[DFT-r2SCAN] La₂Pd₃Ge₅ (C2/c), neutral missing Ge atom (site 1 of 3), 40-atom cell: average outward displacement of the defect's nearest neighbors = 0.058 angstrom, max. displacement of host atoms = 0.088 angstrom
[DFT (LDA)] RbKHgTe (F-43m), Ba substituting for K, 1 in 8: calculated widest band gap in the vicinity of the Fermi level = 1.687 eV, calculated energy separation between the highest filled and lowest empty states = 0.000 eV
[r2SCAN+D3(BJ)-ATM+SOC] BiTe2 (C2/m), S substituting for Te (site 3 of 4), 1 in 24 (remark: doubtful: it includes the strain energy of another functional's geometry): substitutional energy = -0.1 eV
[SCAN+rVV10] (100)-oriented FrNa₂AsS₄ surface (I4̄2m), 14.4 Å film: E_vac − E_VBM = 5.8 eV
[HSE03] (100)-oriented La₂NiGaSi₂ surface (Imm2), 4.1 Å film (remark: doubtful: it includes the strain energy of another functional's geometry): γ_surf = 1.2 J m⁻²
[HSE06+D3(BJ)] Sb₂AsS₂ (C2/m), substitutional Ag on the Sb site (3-fold site), 1 in 12: calculated widest band gap in the vicinity of the Fermi level = 0.235 eV, calculated energy separation between the highest filled and lowest empty states = 0.235 eV
[DFT (LDA)] Nb₃Co₃GeSi₂ (P6̄): DOS within ~0.4 eV of EF = 0.888 states/eV per atom, maximum local spin moment = 0.000 μB
[rVV10] Ta₄GeS₇ (R3m), far pair: DOS within ~0.4 eV of EF = 0.555 states/eV per atom, pair interaction energy (negative = attractive) = -0.585 eV
[DFT-r2SCAN] LaAgO (P4/nmm), (100) surface, 12.0 Å film: E_vac − E_VBM = 2.2 eV
[DFT-PBEsol] RuIr₆Ga (P4/mmm), substitutional Ge on the Ga site, 1 in 4: DOS within ~0.4 eV of EF = 0.687 states/eV per atom
[DFT-r2SCAN] Nb₄NiInC₂ (P6̄m2), neutral interstitial O, 32-atom cell: max. displacement of host atoms = 0.175 angstrom
[DFT-r2SCAN] YAlO3 (Pnma): shear modulus (VRH average) = 125.4 GPa, isotropic Young's modulus in the Voigt–Reuss–Hill (VRH) scheme = 313.6 GPa, Poisson's ratio from the Hill-averaged bulk and shear moduli = 0.251, polycrystalline longitudinal elastic wave velocity vl = 8.394 km/s, transverse wave speed cT in a polycrystalline solid = 4.842 km/s, elastic-constant Debye temperature TD = 738.5 K; vs measured: longitudinal speed of sound 8.127 km/s (isotropic value from measured K), transverse speed of sound 4.57 km/s (perovskite structure, polycrystal)
[vdW-DF-C09] (100)-oriented HfNb₂Si₂ surface (P4/mbm), 3.4 Å film (remark: doubtful: it includes the strain energy of another functional's geometry): γ_surf = 3.1 J m⁻²
[DFT-HSE06] (110)-oriented MnCoGa surface (I4mm), 4.2 Å film: DOS within ~0.2 eV of EF = 0.314 states/eV per atom, spin polarisation of the electronic states near the Fermi level = 20.05 %, maximum local spin moment = 3.895 μB
[DFT-r2SCAN] TaIr₈ (I4/mmm): length of lattice vector a = 8.235 angstrom, lattice parameter c = 3.877 angstrom, crystallographic density Dx = 21.71 g/cm3, mean NN distance = 2.727 angstrom, closest atom–atom distance = 2.712 angstrom
[DFT-PBEsol] CaMg₆Cu₆ (C2/m), substitutional Mn on the Cu site (site 2 of 2), 1 in 12: DOS within ~0.4 eV of EF = 0.462 states/eV per atom, spin polarisation of the electronic states near the Fermi level = -8.39 %, total spin magnetic moment of the cell = 3.083 μB, maximum local spin moment = 3.307 μB
[DFT-r2SCAN] PdSe₂, (112̄0)-oriented slab, about 8 Å thick: DOS within ~0.2 eV of EF = 0.440 states/eV per atom
[r2SCAN+rVV10] CoNi₂Zn (R3̄m): DOS within ~0.2 eV of EF = 0.980 states/eV per atom, Fermi-surface average of vF = 3.314 10⁵ m/s, spin polarisation of the electronic states near the Fermi level = -66.24 %, maximum local spin moment = 1.990 μB
[DFT-r2SCAN] Ca₆Mg₂N (Fm3̄m): calculated VBM–CBM gap = 0.0 eV
[r2SCAN+D3(BJ)] VPt3Se5Te3 (P3m1), Sb substituting for Te (site 2 of 3), 1 in 9: DOS within ~0.4 eV of EF = 0.362 states/eV per atom, spin polarisation of the electronic states near the Fermi level = 42.74 %, total spin magnetic moment of the cell = 5.031 μB, maximum local spin moment = 1.919 μB
[DFT-r2SCAN] TaNb₂W₈ (C2/m): DOS within ~0.4 eV of EF = 0.404 states/eV per atom
[r2SCAN+SOC] Zr₅AgSn₃ (P6₃/mcm), neutral missing Sn atom, 36-atom cell, from the pure elements (remark: doubtful: it includes the strain energy of another functional's geometry): defect formation energy = 3.2 eV
[PET-MAD-S 1.6 (machine-learned potential)] ScIn₂AlN₄ (Amm2), substitutional Hf on the Sc site, 1 in 4: substitutional energy = -0.5 eV
[DFT (LDA)] SiGe (Pmm2), substitutional Co on the Si site (site 3 of 5), 1 in 16: calculated energy separation between the highest filled and lowest empty states = 0.000 eV
[MACE-MPA-0 (machine-learned potential)] TiNbMn₄ (P3̄m1): elastic constant C44 = 50.10 GPa, highest zone-center phonon frequency of the computed cell = 291.5 cm^-1, Poisson's ratio from the Hill-averaged bulk and shear moduli = 0.356, polycrystalline longitudinal elastic wave velocity vl = 5.766 km/s, transverse wave speed cT in a polycrystalline solid = 2.723 km/s, elastic-constant Debye temperature TD = 388.9 K
[DFT-r2SCAN] Al₅GaAsP₅ (R3): ΔHf = -0.7 eV/atom
[DFT-PBEsol] (112̄0)-oriented CeAgGe surface (P6₃mc), 4.5 Å film: electron work function = 3.7 eV
[DFT-PBEsol] Ce2In (P63/mmc): DOS within ~0.2 eV of EF = 3.362 states/eV per atom, spin polarisation of the electronic states near the Fermi level = 61.13 %, maximum local spin moment = 1.048 μB
[HSE12s] (111)-oriented Ti₆CSb₂ surface (Fm3̄m), 19.1 Å film: calculated VBM–CBM gap = 0.0 eV
[DFT-PBEsol] (001)-oriented V₄Rh surface (C2/m), 13.1 Å film: γ_surf = 3.1 J m⁻²
[DFT-r2SCAN] SrPb₂C₃O₉ (C2): hole eff. mass (directional harmonic avg.) = 2.444 m_e
[vdW-DF2] PbCdZn2Se4 (I-4): calculated VBM–CBM gap = 0.8 eV